First-principles data

VMn₂O₄ (C2/m, no. 12), with the lattice vectors of Zn₂VO₄ by MACE-MPA-0 (machine-learned potential) (remark: without LO-TO splitting) → highest zone-center phonon 674 cm⁻¹
Ca2Zn2Sb2O (P63/mmc) by PBEsol (remark: without LO-TO splitting) → highest zone-center phonon 580 cm⁻¹
silicon diselenide (Ibam, no. 72) by rVV10 (remark: doubtful: it relaxed to a cell whose proportions differ from the given one's by over 8%; without LO-TO splitting) → highest zone-center phonon 467 cm⁻¹; vs experimental value: highest zone-centre phonon = 515 cm⁻¹ (bulk chain structure of edge-sharing tetrahedra, Raman)
AlCdIrTi (F4̄3m, no. 216) by rVV10 (remark: without LO-TO splitting) → highest zone-center phonon 253 cm⁻¹
palladium dioxide (R3̄m, no. 166) by LDA+U (remark: without LO-TO splitting) → highest zone-center phonon 590 cm⁻¹
graphite (C) (P63/mmc), +3.6% shear strain between [11-20] and [0001] by BEEF-vdW (remark: doubtful: it relaxed to a cell whose proportions differ from the given one's by over 8%; without LO-TO splitting) → highest zone-center phonon 1568 cm⁻¹; vs experimental value: unstrained C (graphite, P63/mmc): highest zone-centre phonon = 1588 cm⁻¹ (E2u intralayer mode, IR active, infrared reflectance)
Sc₂SSeH₂ (P3̄m1, no. 164) by r2SCAN (remark: without LO-TO splitting) → highest zone-center phonon 1127 cm⁻¹
Ag2CaSnSe4 (I-42m) by r2SCAN (remark: without LO-TO splitting) → highest zone-center phonon 228 cm⁻¹
NiCo₃AgNb (R3m, no. 160), (0001) in-plane biaxial strain of +1.5%, no out-of-plane cell relaxation by r2SCAN (remark: without LO-TO splitting) → highest zone-center phonon 350 cm⁻¹
HfZrS3Se (Pm), +2% uniaxial strain along [001] by PET-OMat-S+D3(BJ) (machine-learned potential) (remark: without LO-TO splitting) → highest zone-center phonon 316 cm⁻¹
Zn4Cu (I4/mmm) by MACE-MPA-0 (machine-learned potential) (remark: without LO-TO splitting) → highest zone-center phonon 164 cm⁻¹
NiAs-type IrSn (P63/mmc), at 1.5 GPa by HSE06 (remark: without LO-TO splitting) → highest zone-center phonon 178 cm⁻¹
Pb₃RhLa (I4mm, no. 107) by r2SCAN (remark: without LO-TO splitting) → highest zone-center phonon 194 cm⁻¹
MgScNO (P4/mmm), at 10 GPa by PBEsol (remark: without LO-TO splitting) → highest zone-center phonon 575 cm⁻¹
Na₂RbP (Fm3̄m, no. 225) by PBEsol (remark: doubtful: two programs disagree under PBEsol; without LO-TO splitting) → highest zone-center phonon 157 cm⁻¹
scandium oxysulfide (P3̄m1, no. 164) by PBEsol (remark: without LO-TO splitting) → highest zone-center phonon 506 cm⁻¹
Mo₄CoNb (Cmm2, no. 35) by r2SCAN (remark: doubtful: a missing or small moment may come from starting with too little spin, or none; without LO-TO splitting) → highest zone-center phonon 271 cm⁻¹
AgScTe2 (P-4m2) by r2SCAN (remark: without LO-TO splitting) → highest zone-center phonon 235 cm⁻¹
NiScLiSi (F4̄3m, no. 216), (001) in-plane biaxial strain of +2.4%, no out-of-plane cell relaxation by PET-OMat-S (machine-learned potential) (remark: without LO-TO splitting) → highest zone-center phonon 427 cm⁻¹
Cu₂CdSiS₄ (Pmn2₁, no. 31) by r2SCAN (remark: without LO-TO splitting) → highest zone-center phonon 518 cm⁻¹
aluminum antimonide (P4₂/mnm, no. 136) by r2SCAN (remark: without LO-TO splitting) → highest zone-center phonon 333 cm⁻¹; vs experimental value: AlSb (F-43m): highest zone-centre phonon = 319 cm⁻¹ (infrared reststrahlen reflectivity)
molybdenum dinitride (P6̄m2, no. 187) by r2SCAN (remark: without LO-TO splitting) → highest zone-center phonon 1086 cm⁻¹
beta-lead(IV) oxide (P4₂/mnm, no. 136), uniaxial strain ∥ [100]: -1.5% by MACE-MPA-0 (machine-learned potential) (remark: without LO-TO splitting) → highest zone-center phonon 601 cm⁻¹; vs experimental value: unstrained PbO2 (P42/mnm): highest zone-centre phonon = 653 cm⁻¹ (Raman)
sodium antimony disulfide (C2/c, no. 15) by PBEsol (remark: without LO-TO splitting) → highest zone-center phonon 273 cm⁻¹
CdHgS2 (I-42d), +1% biaxial strain in the (100) plane by HSE06 (remark: without LO-TO splitting) → highest zone-center phonon 282 cm⁻¹
Ga₃InNAs₃ (Pm, no. 6), (010) in-plane biaxial strain of +3%, no out-of-plane cell relaxation by PBEsol (remark: without LO-TO splitting) → highest zone-center phonon 495 cm⁻¹
Mo₃Ta₂ (I4/mmm, no. 139) by EAM (force field) (remark: without LO-TO splitting) → highest zone-center phonon 212 cm⁻¹
Zr₂HfBa₃O₉ (P3̄m1, no. 164), under +3.38% shear between [0001] and [112̄0] by PBEsol (remark: without LO-TO splitting) → highest zone-center phonon 793 cm⁻¹
ordered Sn₀.₀₆₂₅Ge₀.₇₅Si₀.₁₈₇₅ (P3m1, no. 156), -3% isotropic strain within the (0001) plane by r2SCAN (remark: without LO-TO splitting) → highest zone-center phonon 415 cm⁻¹
silver zinc phosphate (I4̄, no. 82), (001) in-plane biaxial strain of +1.6%, no out-of-plane cell relaxation by r2SCAN (remark: without LO-TO splitting) → highest zone-center phonon 1004 cm⁻¹
BaIrSiO6 (P312), -1% uniaxial strain along [11-20] by PBEsol (remark: doubtful; without LO-TO splitting) → highest zone-center phonon 737 cm⁻¹
ordered BaAgAs₀.₅P₀.₅ (P6̄m2, no. 187) by PBEsol (remark: without LO-TO splitting) → highest zone-center phonon 207 cm⁻¹